ordered Hf$_{0.75}$Zr$_{0.25}$S$_{2}$ in P2/m, no. 10 was studied in PBE+D3(BJ), where its mean atomic volume equals 22 A^3/atom.
Cu$_{4}$PtNi$_{2}$Al in R$\bar{3}$m, no. 166 was studied in EAM (force field), where its mean atomic volume equals 12 A^3/atom.
lanthanum aluminium oxide in R$\bar{3}$, no. 148 (pressure: 4.5 GPa) was studied in GGA-PBEsol, where its mean atomic volume equals 12 A^3/atom. Experimentally, LaAlO3 (Pm-3m) at ambient pressure has a volume of 11.08 Å³/atom (diffraction).
Within revPBE+D3(BJ), aluminium nitride (+0.75% equibiaxial strain in (0001)) is found to have a mean atomic volume of 10 A^3/atom. Measurements on unstrained AlN (P63mc) find a volume of 10.43 Å³/atom (diffraction).
L12 FeNi3 in Pm-3m (+1% uniaxial strain along [001]) was studied in GGA-PBEsol, where its mean atomic volume equals 11 A^3/atom. Measurements on unstrained FeNi3 (Pm-3m) find a volume of 11.14 Å³/atom (diffraction).
InGaP2 in Pmn21 (+1% uniaxial strain along [100]) was studied in MACE-MPA-0+D3(BJ) (machine-learned potential), where its mean atomic volume equals 23 A^3/atom.
ordered Ge$_{0.25}$Si$_{0.75}$C in P3m1, no. 156 (uniaxial strain ε = -1.5% along [0001]) was studied in PET-OMat-S+D3(BJ) (machine-learned potential), where its mean atomic volume equals 11 A^3/atom.
Within GGA-PBEsol, In$_{3}$BAs$_{4}$ in Cm, no. 8 is found to have a mean atomic volume of 24 A^3/atom.